Simulation summary

With BEEF-vdW, we obtain for TiV3Si2C6 (P3m1) (remark: doubtful: the average over energy may be far from the value at the Fermi level itself, and can even change the other way) a density of states within about 0.4 eV of the Fermi level of 0.440 states/eV per atom.
With SevenNet-0 (machine-learned potential), we obtain for ordered ReSi<sub>0.5</sub>Ge<sub>0.5</sub> (P2<sub>1</sub>) (remark: without LO-TO splitting) a highest zone-center phonon of 377 cm⁻¹.
With optB88-vdW, we obtain for CrCo3S4 (P-43m) (remark: doubtful: the average over energy may be far from the value at the Fermi level itself, and can even change the other way) a density of states within about 0.2 eV of the Fermi level of 0.950 states/eV per atom.
Calculations on Au<sub>2</sub>Pb (Fm-3m) with SCAN yield a formation energy of 0.2 eV per atom. In experiments on Au2Pb (Fd-3m), the formation enthalpy is -9.3 kJ/mol (298 K, drop solution calorimetry in liquid lead).
With PBEsol, we obtain for CuO<sub>2</sub>Pd (R-3m) a volume of 11 Å³ per atom.
With r2SCAN+D4, we obtain for Sr2CuO2I (R-3m) (-2.4% biaxial strain in the (0001) plane, other dimensions held) a calculated smallest direct gap of 2.919 eV.
Calculations on CrN<sub>2</sub>W (Cm) with PBEsol yield a density of states within about 0.4 eV of the Fermi level of 0.455 states/eV per atom and a largest spin moment on one atom of 2.268 μB.
Calculations on UFe2Si2 (I4/mmm) with SevenNet-l3i5 (machine-learned potential) yield a lowest optical phonon at the zone centre (negative if imaginary) of 91.75 cm⁻¹.